First-principles data

Task: estimate the r2SCAN meta-GGA result for Na₂Ti₂Sb₂O (I4/mmm).
Answer: formation enthalpy -1.26 eV per atom

Q: What does B3LYP give for PrFe4P12 (Im-3) (remark: 4f moments left out)?
A: The net spin moment is 0.03 μ_B/atom.

Q: What does LAK give for rock-salt ScN?
A: The theoretical band gap is 0.55 eV.
Measurements on it find a band gap of 0.9 eV.

Q: What does PBE+U give for BiVO₂(SeO₃)₂ (P2₁/c) (remark: it relaxed far from the starting structure)?
A: The lattice parameter along the a axis is 7.110 angstrom, the b lattice parameter is 7.211 angstrom, the c-axis lattice parameter is 28.355 angstrom and the β is 88.61 degrees.

Q: What does r2SCAN0 give for Th3P4-type La₃Se₄?
A: The lattice parameter along the a axis is 9.081 angstrom.
Experiment gives it a = 9.048 Å (Th3P4 type).

Q: What does r2SCAN+D4 give for intermetallic LaAu (Pnma)?
A: The volume is 27.3 Å³ per atom.

Task: estimate the HSEsol result for rock-salt CaSe (Fm-3m).
Answer: highest Γ phonon frequency (with NAC) 269 cm⁻¹ and Γ-point LO phonon wavenumber 269 cm⁻¹
In the lab, CaSe (Fm-3m) shows a zone-centre LO phonon of 220 cm⁻¹.

Task: estimate the r2SCAN meta-GGA result for 211 MAX phase Nb₂AlC.
Answer: bulk modulus B_0 186 GPa
When it is measured, the bulk modulus is 208 GPa (anvil cell compression).

Task: estimate the PBE+D3 result for monoclinic WO₃ (P2₁/c) (remark: D3 may have made this false).
Answer: formation enthalpy -2.16 eV per atom
Measurements on WO3 (P21/c) find a formation enthalpy of -842.7 kJ/mol (monoclinic, 298 K).

Q: What does OFR2 give for LuNiC₂ (lutetium nickel carbide) (Amm2)?
A: The volume is 11.3 Å³ per atom.

Task: estimate the LAK result for Ru.
Answer: lattice parameter along the a axis 2.739 angstrom and c-axis lattice parameter 4.312 angstrom
When Ru (P63/mmc) is measured, a = 2.705, c = 4.281 Å (hcp (A3), 293 K).

Q: What does GGA-PBE give for 3C-SiC (F-43m)?
A: The static relative permittivity is 10.4.
When it is measured, the static permittivity is 9.7 (3C, 298 K).

Q: What does PET-OMATPES (a learned potential that was trained on r2SCAN), at its own relaxed structure and not DFT's give for CsCl-type CsI (Pm-3m)?
A: The volume is 48.6 Å³ per atom.
Experimentally, it has a volume of 47.62 Å³/atom (diffraction).

Task: estimate the GGA-PBE result for L21 Rh₂MnSn.
Answer: spin moment at the Rh site 0.00 μB and spin moment at the Mn site 3.75 μB

Task: estimate the optB86b-vdW result for B2 NiGa.
Answer: volume 12.2 Å³ per atom
In the lab, it shows a volume of 12.09 Å³/atom (diffraction).

Task: estimate the r2SCAN meta-GGA result for AgNbO3 (Pbcm).
Answer: volume 12.2 Å³ per atom
Measurements on it find a volume of 12.15 Å³/atom (292 K, diffraction).

Q: What does GGA-PBEsol give for YTe₃ (yttrium telluride) (Cmcm)?
A: The lattice parameter along the a axis is 4.220 angstrom, the b lattice parameter is 25.425 angstrom and the c-axis lattice parameter is 4.344 angstrom.

Task: estimate the r2SCANh result for CaO (calcium oxide) (remark: of the electrons alone, at long wavelengths).
Answer: refractive index 1.84 and linear birefringence 0.000
In experiments on it, the refractive index is 1.837 (cubic, 293 K).

Task: estimate the HISS result for LaOBr (P4/nmm) (r2SCAN-optimized structure).
Answer: theoretical band gap 5.91 eV
Experiment gives LaOBr (P4/nmm) a band gap of 5.35 eV (powder, diffuse reflectance).

Task: estimate the r2SCAN0 result for CdI2-type ZrSe₂ (geometry optimized at the r²SCAN+rVV10 level).
Answer: theoretical smallest valence-to-conduction band separation at the same k-point 2.68 eV
As measured, it has a smallest direct gap of 1.61 eV.

Task: estimate the vdW-DF-cx result for NbSe₃ (niobium selenide) (P2₁/m).
Answer: bulk modulus B_0 48 GPa

Q: What does r2SCAN+rVV10 give for orthorhombic YFeO₃?
A: The spin moment at the Fe site is 3.79 μB.

Task: estimate the r2SCAN+D4 result for Li₂MoO₃(TeO₃) (P2₁/c).
Answer: volume 12.0 Å³ per atom
When it is measured, the volume is 12.17 Å³/atom (293 K, diffraction).

Task: estimate the vdW-DF-cx result for NaBrO₃ (P2₁3).
Answer: longitudinal sound velocity 3.96 km/s, shear wave velocity 2.32 km/s and Debye characteristic temperature 309 K
In experiments on NaBrO3 (P213), the longitudinal speed of sound is 3.954 km/s (cubic, single crystal, 298 K, Hill average of single-crystal constants, adiabatic, ultrasonic pulse), the transverse speed of sound is 2.236 km/s (cubic, single crystal, 300 K, Hill average of single-crystal constants, adiabatic, ultrasonic pulse) and the Debye temperature is 247 K.